Calculated properties

EV93 predicts that La2Ir4NiGe3 (P-4m2) has an average DOS within approximately ±0.4 eV of the Fermi level of 0.659 states/eV per atom.
r²SCAN gives neutral Al_{Nb} (next to 1 Al, 3 Nb and 12 V) in Nb3V8Al (P3m1) (supercell of 36 atoms) an average DOS within approximately ±0.4 eV of the Fermi level of 1.133 states/eV per atom.
optB88-vdW predicts that Ni_{Co} (next to 5 Hf and 2 Zr) in Hf3ZrCo2 (Pmc21) (sublattice concentration 1/8) has an average DOS within approximately ±0.4 eV of the Fermi level of 0.770 states/eV per atom.
HSE12 gives a neutral Ni-on-Pd antisite in WPdNi4 (F-43m) (24-atom cell) an average DOS within approximately ±0.4 eV of the Fermi level of 0.481 states/eV per atom.
HSE predicts that PuCu2Si2 (I4/mmm) (remark: not the ground state) has an average DOS within approximately ±0.4 eV of the Fermi level of 0.205 states/eV per atom, a spin polarisation in the vicinity of the Fermi level of 5.64 % and a maximum spin magnetic moment on a single atom of 4.753 μ_B.
GGA-PBEsol gives a neutral Ti vacancy (site 2 of 2) in Ti6C2NO3 (C2/m) (36-atom cell) an average DOS within approximately ±0.4 eV of the Fermi level of 0.386 states/eV per atom.
GAM gives neutral V_{La} in LaRhSi2 (P21/m) (supercell of 32 atoms) an average DOS within approximately ±0.4 eV of the Fermi level of 0.575 states/eV per atom.
r2SCAN+rVV10 predicts that Re_{Y} in hexagonal YSi2 (12.5% Re-doped) has an average DOS within approximately ±0.4 eV of the Fermi level of 0.379 states/eV per atom.
SOGGA predicts that Zr6IrSe2 (P-62m) has an average DOS within approximately ±0.4 eV of the Fermi level of 0.695 states/eV per atom.
BEEF-vdW predicts that Ba2MnPt3Sn4 (P-4m2) has an average DOS within approximately ±0.4 eV of the Fermi level of 0.571 states/eV per atom, a spin polarisation in the vicinity of the Fermi level of -4.64 % and a maximum spin magnetic moment on a single atom of 3.714 μ_B.
HSE03 gives HfNi4Au (F-43m) an average DOS within approximately ±0.4 eV of the Fermi level of 0.472 states/eV per atom.
GGA-PBEsol predicts that neutral Fe_{Mn} in MnFeCo2 (I-4m2) (supercell of 32 atoms) (remark: doubtful) has an average DOS within approximately ±0.4 eV of the Fermi level of 1.221 states/eV per atom, a spin polarisation in the vicinity of the Fermi level of -18.02 %, a net magnetic moment of the simulation cell (spin only) of 16.45 μ_B and a maximum spin magnetic moment on a single atom of 2.285 μ_B.
r2SCAN-L predicts that neutral V_{Pd} (13-fold site) in Pd4GaAl3 (R3) (supercell of 32 atoms) has an average DOS within approximately ±0.4 eV of the Fermi level of 0.295 states/eV per atom.
HSE gives Zn_{Au} (9-fold site) in BaAu3Si (I4mm) (sublattice concentration 1/15) an average DOS within approximately ±0.4 eV of the Fermi level of 0.323 states/eV per atom.
r2SCAN+SOC predicts that WPt9In2 (P4/mmm) has an average DOS within approximately ±0.4 eV of the Fermi level of 0.482 states/eV per atom.
HSE predicts that In_{Si} in PtPdSi (P4/nmm) (sublattice concentration 1/8) has an average DOS within approximately ±0.4 eV of the Fermi level of 0.113 states/eV per atom.
HISS predicts that neutral N_{i} in ScZrP2 (R-3m) (supercell of 52 atoms) has an average DOS within approximately ±0.4 eV of the Fermi level of 0.251 states/eV per atom.
vdW-DF-cx gives ScZr2InN (P4/mmm) an average DOS within approximately ±0.4 eV of the Fermi level of 0.662 states/eV per atom.
rSCAN predicts that Mg2C (P-3m1) has an average DOS within approximately ±0.4 eV of the Fermi level of 0.295 states/eV per atom.
DFT-LDA gives In5Al (Fmmm) an average DOS within approximately ±0.4 eV of the Fermi level of 0.462 states/eV per atom.
r²SCAN gives Fe_{Co} in Ta9Co2S6 (P-62m) (sublattice concentration 1/4) an average DOS within approximately ±0.4 eV of the Fermi level of 0.495 states/eV per atom.
r2SCAN+rVV10 predicts that neutral S_{W} in TaWS2Se2 (P3m1) (supercell of 24 atoms) has an average DOS within approximately ±0.4 eV of the Fermi level of 0.504 states/eV per atom.
DFT-LDA predicts that Pd2Sn (Pnma) has an average DOS within approximately ±0.4 eV of the Fermi level of 0.357 states/eV per atom.
optB88-vdW predicts that Ag8InGa2 (Cm) has an average DOS within approximately ±0.4 eV of the Fermi level of 0.284 states/eV per atom.
MS2 predicts that Heusler FeCo2Si has an average DOS within approximately ±0.4 eV of the Fermi level of 0.651 states/eV per atom, a spin polarisation in the vicinity of the Fermi level of -50.50 % and a maximum spin magnetic moment on a single atom of 2.921 μ_B. Experimentally, it has an ordered moment of 2.6 μB (L2_1 full Heusler, for Fe, 300 K, XMCD at L2).
WC gives MoW3 (Fm-3m) an average DOS within approximately ±0.4 eV of the Fermi level of 0.526 states/eV per atom.
r²SCAN gives Ta_{U} (18-fold site) in UCo4B (P6/mmm) (sublattice concentration 1/6) (remark: doubtful) an average DOS within approximately ±0.4 eV of the Fermi level of 0.938 states/eV per atom, a spin polarisation in the vicinity of the Fermi level of -54.05 %, a net magnetic moment of the simulation cell (spin only) of 10.01 μ_B and a maximum spin magnetic moment on a single atom of 2.140 μ_B.
GGA-PBEsol predicts that Se_{W} in orthorhombic WP2 (sublattice concentration 1/12) has an average DOS within approximately ±0.4 eV of the Fermi level of 0.191 states/eV per atom.
HSEsol gives TaRuCo (P63/mmc) an average DOS within approximately ±0.4 eV of the Fermi level of 0.387 states/eV per atom.
HSE gives ZrNbN2 (P63mc) an average DOS within approximately ±0.4 eV of the Fermi level of 0.297 states/eV per atom, a GH of 156.3 GPa, an aggregate Young's modulus Y (VRH) of 398.5 GPa, an elastic tensor component C11 of 469.0 GPa, an elastic tensor component C12 of 184.7 GPa and an elastic tensor component C13 of 200.2 GPa.
GGA-PBEsol gives Au_{Ag} in SrAgO2 (P4/mmm) (sublattice concentration 1/8) an average DOS within approximately ±0.4 eV of the Fermi level of 0.138 states/eV per atom.
AM05 gives TiV3 (Fm-3m) an average DOS within approximately ±0.4 eV of the Fermi level of 1.820 states/eV per atom.